Calculated properties

| crystal | space group | case | theory | remark | result | expt. |
|---|---|---|---|---|---|---|
| trigonal Ba3NiGe2O8 | P-3m1 | Al_Ge defect, 1 in 4 | r²SCAN | - | lattice parameter a 5.681 Å; lattice parameter c 7.364 Å; mean dopant-site bond length (CN = 4) 1.764 Å; per-atom volume change ΔV/V0 -0.865 % | - |
| La4NS3Cl3 | P63mc | C substituting for N, 1 in 4 | r2SCAN+D3(BJ)-ATM | - | cell spin magnetic moment 1 μ_B; maximum site-projected spin moment 0.577 μ_B | - |
| tetragonal SrPdRhGe2 | I-4m2 | neutral Ge_Pd defect, 25-atom cell, from the pure elements | r2SCAN+rVV10 | - | energy of formation 1.5 eV | - |
| TiAu2Al | P4/mmm | (110) surface, 4.3 Å film | GGA-PBEsol | - | total magnetic moment per atom 0.3 μB per atom | - |
| Ni5Au4 | I4/mmm | - | MACE-MPA-0 (machine-learned potential) | - | volume per atom 14 Å^3/atom | - |
| rhombohedral Sc2Zn2O5 | R3m | neutral V_O defect (site 1 of 5), 36-atom cell, from the pure elements | SevenNet-0 (machine-learned potential) | - | energy of formation 6.7 eV | - |
| trigonal Cs4SeSO6 | P3m1 | - | r²SCAN | - | energy relative to the composition-weighted average of Cs2SO3 and Cs2SeO3 in their P-3m1 forms 0.996 meV/atom | - |
| Zr4MoIn3 | P4/mmm | neutral Zr vacancy (12-fold site), 32-atom cell, from the pure elements | OFR2 | doubtful: it includes the strain energy of another functional's geometry | energy of formation 1.1 eV | - |
| ScInSnF6 | P3 | - | rVV10 | - | volume per atom 17 Å^3/atom | - |
| orthorhombic Pd2InPb3 | Fmm2 | - | MACE-MPA-0 (machine-learned potential) | - | S-wave velocity of the polycrystalline material 1.265 km/s; Debye temperature from elastic wave velocities 148.1 K | - |
| Ge2Si | I41/amd | (101) surface, 11.6 Å film, hydrogen-capped | HSE06@PBE | - | conduction band minimum below the vacuum level 3.1 eV | - |
| orthorhombic Ba3Pb5 | Cmcm | Ag_Pb defect (11-fold site), 1 in 20 | HSE | - | substitution energy E_sub 0.9 eV | - |
| orthorhombic LiTlSSe | I2_12_12_1 | neutral V_S defect, 32-atom cell, from the pure elements | r2SCAN+SOC | doubtful: it includes the strain energy of another functional's geometry | energy of formation 1.5 eV | - |
| tetragonal V4Pt5Pd | P4/mmm | Ir_Pt defect (site 3 of 3), 10% Ir | DFT-LDA | - | average DOS within approximately ±0.4 eV of the Fermi level 0.849 states/eV per atom | - |
| cubic erbium monosulfide (ErS) | Fm-3m | - | r2SCAN+SOC | not the ground state | average DOS within approximately ±0.4 eV of the Fermi level 0.945 states/eV per atom; maximum site-projected spin moment 2.398 μ_B; maximum absolute site-resolved orbital moment m_orb 1.800 μ_B | - |
| hexagonal Hf4SnC2Se | P-6m2 | Br_Se defect, 1 in 4 | r²SCAN | - | lattice parameter a 3.386 Å; lattice parameter c 13.45 Å; mean dopant-site bond length (CN = 6) 2.819 Å; per-atom volume change ΔV/V0 0.459 % | - |
| hexagonal Ba4IrCuZn2 | P-6m2 | neutral V_Cu defect, 32-atom cell | HSE | - | average DOS within approximately ±0.4 eV of the Fermi level 0.650 states/eV per atom | - |
| TiNb2Mo | Fm-3m | (110) surface, 6.8 Å film | SG4 | - | E_vac − EF 4.5 eV | - |
| rhombohedral ordered In0.5Al2.5N2As | R3 | B_Al defect (site 2 of 3), 1 in 10 | DD-RSH-CAM | - | theoretical max. energy gap near EF 1.380 eV; theoretical energy gap between occupied and unoccupied states 1.380 eV | - |
| Heusler ScNi2In | - | Nb_Sc defect, 12.5% Nb | r²SCAN | - | lattice parameter a 6.213 Å; mean dopant-site bond length (CN = 8) 2.601 Å; per-atom volume change ΔV/V0 -0.381 % | - |
| rhombohedral InAl2B2As5 | R3m | - | GGA-PBEsol | - | modulus of rigidity (Hill average) 43.89 GPa; E_VRH 111.1 GPa; second-order elastic constant C11 132.7 GPa; second-order elastic constant C12 42.79 GPa; second-order elastic constant C13 43.16 GPa; second-order elastic constant C33 199.2 GPa | - |
| orthorhombic iron(III) phosphate (FePO4) | C222_1 | - | SCAN | not the ground state | maximum site-projected spin moment 4.110 μ_B | FePO4 (Pnma): ordered moment 4.15 μB (for Fe, at 2 K, by neutron diffraction, on a powder) |
| (11-20)-oriented trigonal Ag5Al surface | P-3m1 | 8.7 Å film | HSE | - | E_vac − EF 4.1 eV | - |
| hexagonal CaY3 | P6_3/mmc | - | HSE | - | average DOS within approximately ±0.4 eV of the Fermi level 1.591 states/eV per atom | - |
| HfZrSbAs | P63mc | - | r2SCAN+rVV10+SOC | - | average DOS within approximately ±0.4 eV of the Fermi level 0.292 states/eV per atom | - |
| (101)-oriented tetragonal Ba3Y2O6 surface | I4/mmm | 4.3 Å film | HSE | - | theoretical band gap 3.5 eV | - |
| ZnGaBi | F-43m | neutral Ga vacancy, 24-atom cell, from the pure elements | r²SCAN | doubtful | energy of formation -0.1 eV | - |
| orthorhombic zirconium monogermanide (ZrGe) | Pnma | - | r²SCAN | - | lattice parameter a 7.110 Å; b 3.908 Å; lattice parameter c 5.414 Å | - |
| rhombohedral Ag6InGa8 | R-3 | - | HISS | doubtful | average DOS within approximately ±0.4 eV of the Fermi level 0.225 states/eV per atom | - |
| triclinic TaW | P-1 | Zr_Ta defect (site 3 of 4), 1 in 16 | r²SCAN | - | average DOS within approximately ±0.4 eV of the Fermi level 0.712 states/eV per atom | - |
| Zr2Co2Au | P4/mbm | (100) surface, 10.3 Å film | r²SCAN | - | theoretical band gap 0.0 eV | - |
| Au2In2SnSb | P-4m2 | Pb substituting for Sb, 1 in 4 | GGA-PBEsol | - | substitution energy E_sub -0.1 eV | - |